DFT results

| Crystal | Space group | Case | Theory | Remark | Result | expt. |
|---|---|---|---|---|---|---|
| MnFeCo3Ni3 | P4mm, #99 | - | MEAM (force field) | - | average volume per atom 11.2 Å³ per atom | - |
| Mn2AuZn | P4/mmm, #123 | +2.25% [110] uniaxial strain, lateral dimensions fixed | PBE | not the ground state | magnetization M 1.91 μ_B/atom | - |
| delafossite ScCuO2 | R-3m | at 4.5 GPa | PBEsol | - | average volume per atom 12.2 Å³ per atom | ScCuO2 (R-3m) at ambient pressure: volume 12.75 Å³/atom (diffraction) |
| FeCo2Ni | C2/m, #12 | - | PET-OMat-S (machine-learned potential) | - | E_form 0.00 eV atom⁻¹ | - |
| InGaAlP3 | Imm2, #44 | - | PBEsol | - | E_form -0.37 eV atom⁻¹ | - |
| La2YLuO6 | P21/c, #14 | +2% biaxial strain parallel to (001) | MACE-MPA-0 (machine-learned potential) | - | average volume per atom 15.4 Å³ per atom | - |
| GeBi3SbS7 | P3m1, #156 | -3% biaxial strain parallel to (0001) | WC | - | mh* (harmonic average over directions) 0.427 m_e | - |
| fluorite-type PtAl2 | Fm-3m, #225 | +1% biaxial strain parallel to (001) | PBEsol+SOC | - | density of states within about 0.2 eV of the Fermi energy 0.396 states/eV per atom; average vF 9.369 10⁵ m/s | - |
| InGaS2 | P-6m2, #187 | -2.4% [0001] uniaxial strain | PBE+D3(BJ) | - | a 3.740 Å; cell parameter along the c axis 15.34 Å; D_calc 4.445 g/cm^3; average nearest-neighbor distance ⟨dNN⟩ 2.440 Å; shortest Ga–neighbor distance in the first coordination shell 2.382 Å; distance from Ga to its farthest first-shell neighbor 2.441 Å | - |
| HfMoN2 | P-3m1, #164 | - | LDA | doubtful | density of states within about 0.2 eV of the Fermi energy 0.284 states/eV per atom; average vF 3.494 10⁵ m/s | - |
| BaSrHf2O6 | Imm2, #44 | - | MACE-MPA-0+D3(BJ) (machine-learned potential) | without LO-TO splitting | maximum zone-center phonon frequency (no LO-TO splitting) 786 cm⁻¹ | - |
| SrRuO3 | I4/mcm | - | PBE | - | average volume per atom 12.4 Å³ per atom | SrRuO3 (Pnma): volume 12.08 Å³/atom (diffraction) |